Computed values

With PET-OMat-S (machine-learned potential), we obtain for D03 Cu3Al a volume of 12.4 Å³/atom. With vdW-DF, we obtain for TiIrZn2 (F-43m) a density of states within about 0.2 eV of the Fermi level of 0.801 states/eV per atom and a mean Fermi velocity of 3.124 10⁵ m/s. With B3PW91, we obtain for MgZn4SeTe4 (Imm2) a calculated smallest direct gap of 2.520 eV. Calculations on Li2AcBSe3S (Cm) with AK13 yield a mean electron effective mass of 0.52 m_e. In the lab, unstrained BP (F-43m) shows a volume of 11.68 Å³/atom (diffraction). Calculations on zinc-blende BP (F-43m) (-0.8% uniaxial strain along [001]) with r2SCAN+rVV10 yield a volume of 11.5 Å³/atom. Calculations on Au2Ga2GeO6 (C2/m) (at 9 GPa) with PBEsol (remark: without LO-TO splitting) yield a highest zone-center phonon frequency of 722 cm-1. In the lab, Al2SiO5 (Pnnm) shows a formation enthalpy of -2590.3 kJ/mol (andalusite, 298 K). Calculations on andalusite (Al2SiO5) with mBEEF (remark: doubtful: it includes the strain energy of another functional's geometry) yield a formation energy of -3.26 eV/atom. With r2SCAN, we obtain for cubic perovskite BaNbO3 (Pm-3m) (15 GPa) a density of states within about 0.2 eV of the Fermi level of 0.225 states/eV per atom, a shear modulus (Hill average) of 116.0 GPa, a Young's modulus (Hill average) of 301.4 GPa, an elastic constant C11 of 462.5 GPa, an elastic constant C12 of 143.5 GPa and an elastic constant C44 of 93.57 GPa. With LAK, we obtain for Ba2Zn2SiGe (P-6m2) a density of states within about 0.2 eV of the Fermi level of 0.177 states/eV per atom. Calculations on HfTa3CN3 (Amm2) with r2SCAN+SOC (remark: doubtful: it includes the strain energy of another functional's geometry) yield a formation energy of -1.17 eV/atom. With TM, we obtain for BaFe2Sb2 (I4/mmm) (remark: not the ground state) a net magnetic moment of 1.05 μB/atom. With PET-OMAD-S (machine-learned potential), we obtain for Rb2Sb2STe2Se (P1) a formation energy of -0.56 eV/atom. With PBEsol, we obtain for Be2Si2Bi3Sb (C2) (remark: without LO-TO splitting) a highest zone-center phonon frequency of 488 cm-1. With WC, we obtain for La2AgCuSi2 (P-6m2) a formation energy of -0.58 eV/atom. Calculations on In2AlP2Bi (P-3m1) with PBEsol yield a density of states within about 0.2 eV of the Fermi level of 0.348 states/eV per atom. With vdW-DF-cx, we obtain for Mg2Cd2HgSeTe4 (Cm) an energy of mixing from Cd4HgSeTe4 and Mg4HgSeTe4 in the Imm2 structure of 0.038 meV/atom. Calculations on MgHfF6 (C2/m) with r2SCAN yield a mean distance to the nearest neighbour of 1.980 Å, a β of the conventional cell of 125.3 ° and a mean distance from the Hf site to its 6 nearest neighbours of 1.999 Å. When SiSeS (phase not stated) is measured, the density is 2.67 g/cm³ (orthorhombic, shock-synthesised, X-ray density). With HSE06+D3, we obtain for SiSeS (P2/m) a density of 3.845 g/cm³, a mean distance to the nearest neighbour of 2.342 Å, a mean distance from S to its 3 nearest neighbours of 2.312 Å and a mean distance from Se to its 3 nearest neighbours of 2.420 Å. With HSE06, we obtain for Sn4CO (P2/m) a density of states within about 0.2 eV of the Fermi level of 0.251 states/eV per atom, a shear modulus (Hill average) of 16.29 GPa, a Young's modulus (Hill average) of 43.69 GPa, a Poisson's ratio (Hill average) of 0.341, a longitudinal speed of sound in a polycrystal of 3.099 km/s and a transverse speed of sound in a polycrystal of 1.522 km/s. As measured, MgV2O4 (Fd-3m) has an ordered moment of 0.47 μB (for V, the component along c, at a low temperature, by neutron diffraction, on a single crystal). Calculations on spinel MgV2O4 (Fd-3m) with r2SCAN (remark: not the ground state) yield a density of states within about 0.4 eV of the Fermi level of 0.513 states/eV per atom, a spin polarisation near the Fermi level of 99.55 % and a largest spin moment on one atom of 1.647 μB. With r2SCAN, we obtain for Sc2SbSe (P4/mmm) (in the unit cell of In2SbSe) a calculated band gap of 0.00 eV. Calculations on MgB2O4 (Cccm) with B3LYP yield a volume of 8.4 Å³/atom. Calculations on Ca2HFCl2 (P-4m2) with r2SCAN yield a static dielectric constant of 10.0. With PBEsol, we obtain for SrNiAuGa (R3m) (remark: without LO-TO splitting) a highest zone-center phonon frequency of 216 cm-1.